Calculated properties

CdPtSb3 in I4mm by PBE+D3(BJ) → volume 22.8 Å³ per atom
Ba2N (dibarium nitride) in R-3m by PET-OMat-S (machine-learned potential) → volume 35.8 Å³ per atom [experimental value: volume 35.03 Å³/atom (293 K, diffraction)]
CuAu-ordered GaInSb2 in P-4m2 by PET-OMAD-S (machine-learned potential) → volume 31.5 Å³ per atom
Cr2MoWN4 in P2/m by PBEsol → volume 8.9 Å³ per atom
Ti4Ge2Ni3Si3 in C2 by PBEsol → volume 13.7 Å³ per atom
NbHfC2 in P-6m2 by SevenNet-l3i5 (machine-learned potential) → volume 11.9 Å³ per atom
Zn4MgO5 in C2/m by r2SCAN → volume 9.6 Å³ per atom
Mn2SSe in P3m1 by PET-OMat-S (machine-learned potential) (remark: not the ground state) → volume 24.3 Å³ per atom
Al8C4SO3 in R3m by PBEsol (remark: doubtful) → volume 13.0 Å³ per atom
rock-salt ZrN in Fm-3m by r2SCAN → volume 12.1 Å³ per atom [experimental value: volume 11.99 Å³/atom (diffraction)]
HfTi2CN2 in Immm by PBE → volume 10.6 Å³ per atom
CrV3Te6 in R-3 by PBE → volume 25.1 Å³ per atom
Ni4CoLa in Cmmm by PBEsol → volume 13.7 Å³ per atom
Si6C3SnGe2 in Cm by PBE → volume 16.9 Å³ per atom
Pd2TeSe3 in P21 by PET-OMat-S (machine-learned potential) → volume 21.8 Å³ per atom
L12 PdNi3 by PBE → volume 12.0 Å³ per atom